GdFe6Ga6 in Immm by r2SCAN => calculated band gap 0.00 eV
InHfTaO6 in P312 by HSE06 => calculated band gap 4.88 eV
Li2SrTiO4 in P3_121 by HSE06 => calculated band gap 5.96 eV
BaInSe2Br in C222_1 by r²SCAN+rVV10 => calculated band gap 1.84 eV
zinc-blende MgSe in F-43m, start: r²SCAN by GW (G₀W₀@r²SCAN) => calculated band gap 4.65 eV [experiment: band gap 4.05 eV (zinc blende, 300 K)]
SrZrMoO6 in P2_12_12 by PBE => calculated band gap 3.04 eV
CdTiTeO6 in P312 by HSE06 => calculated band gap 3.74 eV
LiCa2ReH6 in Fm-3m by r2SCAN => calculated band gap 2.57 eV
B2O2NH in Cc by HSE06 => calculated band gap 6.78 eV
NbVCP in P-3m1 by r2SCAN => calculated band gap 0.00 eV
AuCN in P6mm by HSE06 => calculated band gap 2.03 eV
witherite (BaCO3) in Pnma by PBE => calculated band gap 4.20 eV
RbKNaTe3 in Amm2 by r²SCAN+rVV10 => calculated band gap 0.32 eV
RbFeF3 in C2/m by r²SCAN+rVV10 => calculated band gap 0.65 eV
BaLa2I8 in C2/m by HSE06 => calculated band gap 3.33 eV
Mn3Co5NiGe3 in Imm2 by r2SCAN => calculated band gap 0.00 eV
SnP2Se6 in C2 by r²SCAN+rVV10 => calculated band gap 0.79 eV
Ag2WO4 in Fmm2 by HSE06 => calculated band gap 2.45 eV [experiment: Ag2WO4 (β): optical gap 2.93 eV (powder, UV-vis diffuse reflectance)]
AgHg2AlS4 in I-4 by r²SCAN+rVV10 => calculated band gap 0.84 eV
ZnBe2N2 in P-3m1 by HSE06 => calculated band gap 4.67 eV
Bi3O4Cl in P4/mmm by PBE => calculated band gap 0.94 eV [experiment: Bi3O4Cl (C2/c): optical gap 2.79 eV (at an unstated temperature, on a powder)]
Ba7BrClF12 in P-6 by GW (G₀W₀@r²SCAN) => calculated band gap 8.99 eV
NaLiBe2As2 in P-3m1 by HSE06 => calculated band gap 2.01 eV
3R-CuGaO2 by an optimally tuned hybrid with spin-orbit coupling => calculated band gap 2.96 eV [experiment: band gap 2.55 eV (powder, optical absorption)]